DFT results

Crystal  Space group  Case  Functional  Remark  Result  expt.
Sr2Zn7Al  C222  Ba substituting for Sr, 1 in 6  PET-OMAD-S (machine-learned potential)  -  substitution energy 0.28 eV  -
monoclinic FePdSb₄  P2₁/c, No. 14  -  PBEsol+DMFT  -  largest persistent d-electron local moment in the paramagnet 0.448 μ_B; largest instantaneous d-shell moment m_inst 1.717 μ_B; quasiparticle mass enhancement 1.335  -
NbMnRu2  P4/mmm  -  PBEsol  -  length of lattice vector a 4.232 Å; cell length c 3.181 Å  -
(10-10) hexagonal Sc₂TiB₆ surface  P6/mmm, No. 191  18.5 Å film  TM  -  WF 3.60 eV  -
trigonal Rh₂Pd  P-3m1, No. 164  neutral Pd vacancy (V_Pd), 27-atom cell  r2SCAN  -  D(E) averaged from about 0.4 eV below to about 0.4 eV above E_F 1.510 states/eV per atom  -
hexagonal CsMo₃S₃  P6₃/m, No. 176  -  PBEsol  -  volume per atom 23.3 Å³/atom  -
monoclinic ordered Cd₀.₅Hg₀.₂₅Zn₀.₂₅S  Pm, No. 6  -  HSE06  doubtful: it includes the strain energy of another functional's geometry  E_f -0.65 eV atom⁻¹  -
monoclinic Ba₂IrCuS₅O  Cm, No. 8  -  PBEsol  -  volume per atom 19.8 Å³/atom  -
orthorhombic MnRhSi  Pnma, No. 62  Ni substituting for Rh (Ni_Rh), 25% Ni  vdW-DF2  -  D(E) averaged from about 0.4 eV below to about 0.4 eV above E_F 0.672 states/eV per atom; spin polarization near E_F -21.10 %; total spin moment per cell 11.63 μ_B; largest local magnetic moment (spin contribution) 2.963 μ_B  -
rhombohedral ordered In₀.₆₂₅Al₀.₃₇₅As₀.₅Sb₀.₅  R3m, No. 160  Te substituting for Sb (Te_Sb) (site 4 of 4), 1 in 12  MS-B86bl  doubtful: it includes the strain energy of another functional's geometry  substitution energy 0.27 eV  -
trigonal ScZrN  P3m1, No. 156  P substituting for N (P_N), 1 in 9  r2SCAN  -  D(E) averaged from about 0.4 eV below to about 0.4 eV above E_F 0.690 states/eV per atom  -
rhombohedral Ba₈Pt₃S  R-3m, No. 166  -  HSEsol  -  elastic tensor component C33 21.11 GPa; elastic tensor component C44 3.51 GPa; isotropic Poisson ratio (VRH) 0.317  -
hexagonal Hf₂S  P6₃/mmc, No. 194  F substituting for S (F_S), 1 in 8  LDA  -  D(E) averaged from about 0.4 eV below to about 0.4 eV above E_F 0.568 states/eV per atom  -
hexagonal Ti₃Sn  -  Cu substituting for Sn (Cu_Sn), 1 in 6  PET-OMAD-S (machine-learned potential)  -  substitution energy 1.76 eV  -
HfTiN  P3m1  neutral Hf vacancy, 27-atom cell  HSE06  -  D(E) averaged from about 0.4 eV below to about 0.4 eV above E_F 0.515 states/eV per atom  -
(11-20) rhombohedral Co₂NiAl₄ surface  R3m, No. 160  6.8 Å film  r2SCAN  -  WF 4.27 eV  -
(010) monoclinic AlCu surface  P2₁/m, No. 11  6.0 Å film  HSE12  -  theoretical band gap 0.00 eV  bulk AlCu (body-centered orthorhombic): band gap = 0 eV (metallic, no gap)
(0001) rhombohedral Au₈AgZn₆ surface  R-3, No. 148  10.6 Å film  LDA  -  D(E) averaged from about 0.2 eV below to about 0.2 eV above E_F 0.286 states/eV per atom  -
Hf₂TaSe₆  -  neutral Se vacancy (V_Se) (next to 3 Hf) in a sheet, 27-atom cell, from the pure elements  rMS-RPBEl  doubtful: it includes the strain energy of another functional's geometry  formation enthalpy 2.61 eV  -
tetragonal Nb₂Se  P4/nmm, No. 129  -  rVV10  -  volume per atom 19.8 Å³/atom  Nb2Se (C2/m): volume = 18.51 Å³/atom (diffraction)
CdZn2STe2  P3m1  -  PBEsol  -  incompressibility 54 GPa  -
Pt₃Ni  -  (100)-oriented film, about 8 Å thick, with W for the outermost Ni  HSE06  doubtful: a missing or small moment may come from starting with too little spin, or none  D(E) averaged from about 0.2 eV below to about 0.2 eV above E_F 0.664 states/eV per atom  -
(110) monoclinic Sr₄RhAg₂ surface  C2/m, No. 12  8.8 Å film  r2SCAN+rVV10  -  D(E) averaged from about 0.2 eV below to about 0.2 eV above E_F 0.649 states/eV per atom  -
tetragonal InSn₃  I4/mmm, No. 139  -  HSE06  doubtful  D(E) averaged from about 0.4 eV below to about 0.4 eV above E_F 0.444 states/eV per atom  -